First-principles data

According to DFT-HSE06, AgCuMn4Pt2 (C222, no. 21) has a density of states within about 0.2 eV of the Fermi energy of 0.308 states/eV per atom, a spin polarisation of the electronic states near the Fermi level of -1.58 % and a max. atomic spin moment ms of 4.477 μB.
At the DFT-PBEsol level, F5InMg (Immm, no. 71) shows a median photon energy hν for optical transitions of 12.13 eV.
According to PET-OMat-S (machine-learned potential), Al5Ni3 (C2/m, no. 12) has an average volume per atom of 13.3 A^3/atom.
At the DFT-PBEsol level, InIrS4 (P2/m, no. 10) shows an average volume per atom of 18.8 A^3/atom.
At the DFT-PBEsol level, Co4Cr3Fe (I4/mmm, no. 139) ((001) in-plane biaxial strain of -1.5%) (remark: doubtful) shows a net magnetic moment μ of 0.00 μ_B/atom.
According to PET-MAD-S 1.6 (machine-learned potential), As2Cu3K2Rb (R-3m, no. 166) (remark: without LO-TO splitting) has a highest Γ-point phonon frequency of 282 cm-1.
According to DFT-PBEsol, In2Pu (P6/mmm, no. 191) (remark: not the ground state) has a net magnetic moment μ of 1.92 μ_B/atom.
According to DFT-PBEsol, Sb4Sc5Se (I4/m, no. 87) (remark: without LO-TO splitting) has a highest Γ-point phonon frequency of 238 cm-1.
At the DFT-r2SCAN level, Cu2Ga2HfZr (P-6m2, no. 187) (75% unlike-species pairs, P-6m2 ordering) shows a calculated density of 9.127 g/cm^3, a mean nearest-neighbor separation of 2.559 Å, a lattice constant a of 4.204 Å and a c-axis length of 25.50 Å.
According to r²SCAN+D3(BJ), C12H10Cl2ZnN2O4 (P-1, no. 2) (+1.5% [100] uniaxial strain) has an average volume per atom of 10.4 A^3/atom.
According to DFT-HSE06, Ta2Pt2GeSi (Pmc21) (on the lattice of Ta2Ni2GeSi) has a theoretical band gap of 0.00 eV.
According to PET-OMAD-S (machine-learned potential), LiCo2SbSe4 (I-42m) (-1.5% biaxial strain in the (001) plane, other dimensions held) has a strain energy of 3.347 meV per atom and a mean in-plane stress σ∥ (positive = tensile) of -1.689 GPa.
According to DFT (LDA), F6ReSn (R-3, no. 148) has a net magnetic moment μ of 0.38 μ_B/atom.
According to MN15-L, CsCl-type CoSi (Pm-3m) (spins alternating (001) planes) has a density of states within about 0.4 eV of the Fermi energy of 0.514 states/eV per atom and a max. atomic spin moment ms of 0.527 μB.
According to BEEF-vdW, As3Li4PSr4 (Pm, no. 6) has an average volume per atom of 23.2 A^3/atom.
At the WC level, MnPb3Ru4 (I4/mmm, no. 139) shows a density of states within about 0.4 eV of the Fermi energy of 0.636 states/eV per atom and a max. atomic spin moment ms of 3.395 μB.
According to DFT-PBEsol, Fe3HfNiPt (Pmm2, no. 25) (external pressure of 2.5 GPa) has a lattice constant a of 2.735 Å, a unit-cell parameter b of 3.521 Å, a c-axis length of 8.139 Å, a calculated density of 12.71 g/cm^3, a mean nearest-neighbor separation of 2.515 Å and a mean bond length between the Hf site and its 12 nearest neighbours of 2.724 Å.
At the rSCAN level, Pb7Sn2 (P-31m, no. 162) (remark: doubtful: it includes the strain energy of another functional's geometry) shows a ΔEf of 0.04 eV per atom.
At the PET-OMat-S (machine-learned potential) level, Zr6W (R-3) shows a ΔEf of 0.09 eV per atom.
At the DFT-PBEsol level, C3Ge7 (Cm, no. 8) shows an average volume per atom of 15.8 A^3/atom.
According to evGW0@r²SCAN, CdCsF6NiRb (F-43m, no. 216) (ferromagnetic (111) sheets with alternating magnetization) has a theoretical band gap of 6.54 eV.
In experiments on Ba3Nb2O8 (R-3m) at ambient pressure, the volume is 17.29 Å³/atom (diffraction). According to DFT-r2SCAN, palmierite-type Ba3Nb2O8 (R-3m, no. 166) (external pressure of 4.5 GPa) has an average volume per atom of 16.5 A^3/atom.
At the DFT-HSE06 level, Ag2F8Mg (I422, no. 97) shows a theoretical band gap of 3.21 eV.
At the DFT-r2SCAN level, LaNi4Si (Cmmm, no. 65) (lattice fixed to that of LaNi4Co) shows a mean nearest-neighbor separation of 2.489 Å and a mean bond length between the Si site and its 8 nearest neighbours of 2.420 Å.